Simulation summary

Li3Cr3VO8 (C2/m)
functional: PBE+U
volume: 9.8 Å³ per atom

ordered Al1.5Ga0.5O3 (Cm, No. 8), -4.5% biaxial strain parallel to (010)
functional: r²SCAN
volume: 9.1 Å³ per atom

TiZrSr2O6 (P4mm, No. 99), 2 GPa
functional: rigid-ion Morse (force field)
remark: doubtful
volume: 13.1 Å³ per atom

monoclinic HfO2 (P21/c), -1% biaxial strain in the (001) plane
functional: PW91
volume: 11.7 Å³ per atom
experiment: unstrained HfO2 (P21/c): volume = 11.53 Å³/atom (diffraction)

ordered ZnS0.5Se0.5 (P-4m2, No. 115)
functional: SevenNet-0 (machine-learned potential)
volume: 21.9 Å³ per atom

In3Te2S (I4/mmm, No. 139), 6 GPa
functional: r²SCAN
volume: 25.3 Å³ per atom

Zr2CN (P4/mmm, No. 123), +1.5% [100] uniaxial strain
functional: vdW-DF-cx
volume: 12.5 Å³ per atom

ordered InP0.5As0.5 (I-42d, No. 122), +1% [001] uniaxial strain
functional: GGA-PBE
volume: 28.0 Å³ per atom

ordered Cd0.25Zn0.75O (P3m1, No. 156), -0.75% biaxial strain parallel to (0001)
functional: MACE-MPA-0 (machine-learned potential)
volume: 13.3 Å³ per atom

B1 scandium mononitride
functional: rSCAN
volume: 11.4 Å³ per atom
experiment: volume = 10.94 Å³/atom (diffraction)

cadmium hafnate (Cm, No. 8)
functional: SevenNet-l3i5 (machine-learned potential)
volume: 12.9 Å³ per atom

Pd (Fm-3m), at 10 GPa
functional: LAK
volume: 15.3 Å³ per atom
experiment: Pd (Fm-3m) at ambient pressure: volume = 14.71 Å³/atom (diffraction)